Computed values

With optB88-vdW, we obtain for a neutral Pt-on-Se antisite in 1T-PtSe2 (P-3m1, #164) (biaxially strained by +2.4% in the (0001) plane, cell of 27 atoms) a density of states within about 0.4 eV of the Fermi level of 0.243 states/eV per atom. Calculations on Zr incorporated on the Ti sublattice in L12 TiPd3 (sublattice concentration 1/8) with PBE yield a density of states within about 0.4 eV of the Fermi level of 0.352 states/eV per atom. Calculations on TiMoCN (P3m1, #156) with PBEsol yield a density of states within about 0.4 eV of the Fermi level of 0.491 states/eV per atom. With r2SCAN+rVV10, we obtain for Br substituting for S (next to 1 Mo and 2 Ta) in TaMo2ReS8 (Pmm2) (1 in 16) a density of states within about 0.4 eV of the Fermi level of 0.272 states/eV per atom. Calculations on Zr4C3N (Pm-3m, #221) with PBE (remark: doubtful) yield a density of states within about 0.4 eV of the Fermi level of 0.203 states/eV per atom. With PBE, we obtain for BeZnTa6Ga2 (Amm2) a density of states within about 0.4 eV of the Fermi level of 0.513 states/eV per atom. With PBE, we obtain for As substituting for Si (next to 4 Co) in Co2NiSi6 (P-3m1) (4.17% As) (remark: doubtful) a density of states within about 0.4 eV of the Fermi level of 0.222 states/eV per atom. With PBEsol, we obtain for ordered Si0.5Ge0.375Sn0.125 (P3m1, #156) a density of states within about 0.4 eV of the Fermi level of 0.106 states/eV per atom. With BLYP, we obtain for Cd incorporated on the Al sublattice in ordered TiGa0.5Al0.5 (Pmmm, #47) (25% Cd substitution) a density of states within about 0.4 eV of the Fermi level of 0.831 states/eV per atom. With LDA, we obtain for C incorporated on the N sublattice (next to 6 Ti) in ZrTi3Nb2N6 (P4/mmm, #123) (16.7% C substitution) a density of states within about 0.4 eV of the Fermi level of 0.375 states/eV per atom. Calculations on NbWS4 (P-3m1) with PBE+D3(BJ) (remark: doubtful) yield a density of states within about 0.4 eV of the Fermi level of 0.350 states/eV per atom. With BLYP, we obtain for P incorporated on the N sublattice in Ti3CN2 (P-3m1, #164) (25% P substitution) a density of states within about 0.4 eV of the Fermi level of 0.419 states/eV per atom. With LDA, we obtain for CoNi3Si8 (Pm-3m, #221) a density of states within about 0.4 eV of the Fermi level of 0.215 states/eV per atom. With PBE, we obtain for Co3Fe2Ni (Pmm2, #25) a density of states within about 0.4 eV of the Fermi level of 1.167 states/eV per atom, a spin polarisation near the Fermi level of -47.10 % and a largest spin moment on one atom of 2.534 μB. Calculations on Se substituting for Te in PtBiTe (P213) (1 in 8) with SCAN yield a density of states within about 0.4 eV of the Fermi level of 0.437 states/eV per atom. With r2SCAN, we obtain for C15 LuFe2 (Fd-3m, #227) a density of states within about 0.4 eV of the Fermi level of 0.790 states/eV per atom, a spin polarisation near the Fermi level of -53.15 % and a largest spin moment on one atom of 2.428 μB. In the lab, it shows an ordered moment of 1.67 μB (for Fe, polarized neutron scattering). With PBEsol, we obtain for P substituting for C in Hf2CN (R-3m) (1 in 7) a density of states within about 0.4 eV of the Fermi level of 0.226 states/eV per atom. Calculations on antiferrodistortive EuTiO3 with r2SCAN yield a density of states within about 0.4 eV of the Fermi level of 0.739 states/eV per atom, a spin polarisation near the Fermi level of 73.96 % and a largest spin moment on one atom of 6.405 μB. Calculations on W incorporated on the Zr sublattice in HfZrCN (R3m, #160) (sublattice concentration 1/7) with TPSS yield a density of states within about 0.4 eV of the Fermi level of 0.235 states/eV per atom. Calculations on ThNiIn (P-62m) with rVV10 yield a density of states within about 0.4 eV of the Fermi level of 0.663 states/eV per atom. Calculations on Au incorporated on the Sn sublattice (site 2 of 2) in PbSn2O3 (P21/m, #11) (sublattice concentration 1/8) with LDA yield a density of states within about 0.4 eV of the Fermi level of 0.119 states/eV per atom. Calculations on AlCu (R-3m, #166) with r2SCAN yield a density of states within about 0.4 eV of the Fermi level of 0.296 states/eV per atom. Calculations on Sn2CSi (P-4m2, #115) with PBEsol yield a density of states within about 0.4 eV of the Fermi level of 0.144 states/eV per atom. With PBEsol, we obtain for a neutral Pd-site vacancy in Pd3Bi2S2 (R-3m, #166) (periodic cell with 28 atoms) a density of states within about 0.4 eV of the Fermi level of 0.413 states/eV per atom. Calculations on a neutral Cu vacancy in KCu4S3 (P4/mmm) (32-atom cell) with PBEsol yield a density of states within about 0.4 eV of the Fermi level of 0.552 states/eV per atom. With r2SCAN, we obtain for Sn2Re2AsS7 (P3m1, #156) (two dopants in close proximity) a density of states within about 0.4 eV of the Fermi level of 0.260 states/eV per atom. With PBEsol, we obtain for C substituting for B in ScRh3B (Pm-3m) (12.5% C) a density of states within about 0.4 eV of the Fermi level of 0.502 states/eV per atom. Calculations on CdSn5O6 (Pmm2, #25) with r2SCAN yield a density of states within about 0.4 eV of the Fermi level of 0.111 states/eV per atom. Calculations on Cl substituting for N (next to 4 Hf and 2 Zr) in HfZrN2 (P-1) (1 in 16) with PBE yield a density of states within about 0.4 eV of the Fermi level of 0.335 states/eV per atom. With r2SCAN, we obtain for Zr incorporated on the Ti sublattice (site 2 of 2) in Ti2IrPtSi4 (Pm, #6) (sublattice concentration 1/8) a density of states within about 0.4 eV of the Fermi level of 0.401 states/eV per atom. With PBE+D3(BJ), we obtain for HfTe2 (P-3m1, #164) a density of states within about 0.4 eV of the Fermi level of 0.281 states/eV per atom. With PBE, we obtain for N incorporated on the C sublattice in Si2CGe (P3m1, #156) (sublattice concentration 1/9) a density of states within about 0.4 eV of the Fermi level of 0.219 states/eV per atom.